Within r2SCAN, tetragonal zinc metasilicate (space group I-4m2) is found to have a volume of 14.8 Å³ per atom. Experiment gives ZnSiO3 (C2/c) a volume of 11.05 Å³/atom (diffraction).
Within r2SCAN, tetragonal AlLa2O4 (space group I4/mmm) is found to have a volume of 12.8 Å³ per atom.